| Crystal | Symmetry | Functional | Result | lab value |
|---|---|---|---|---|
| Mo2OBr2 | C2/m, monoclinic | r2SCAN+U+rVV10 | magnetization M 0.00 μ_B/atom | - |
| Ca2Fe3O7 | P21 | HSE06 hybrid DFT | theoretical minimum vertical gap between the valence and conduction bands 1.88 eV | - |
| K2Ba3Nb2Re2O13 | C2/m, monoclinic | HSE06 hybrid DFT | theoretical bandgap 1.76 eV | - |
| beta-Li3PO4 | Pmn21 | GW (G0W0@r2SCAN) | theoretical bandgap 9.90 eV | Li3PO4 (Pnma): optical gap 8.16 eV (single crystal, 293 K, optical absorption edge at K = 100 cm-1) |
| In2V2Te5 | P6_3/mmc, hexagonal | r2SCAN+rVV10 | volume per atom 30.5 Å³ per atom | - |
| ZrTaCo2 | P2_1/m, monoclinic | DFT (PBEsol) | E_form -0.31 eV per atom | - |
| MgMoO4 | F-43m, cubic | r2SCAN meta-GGA | volume per atom 25.9 Å³ per atom | MgMoO4 (C2/m): volume 13.23 Å³/atom (293 K, diffraction) |
| Bi2Sb2S3 | R-3m, rhombohedral | r2SCAN+rVV10 | magnetization M 0.00 μ_B/atom | - |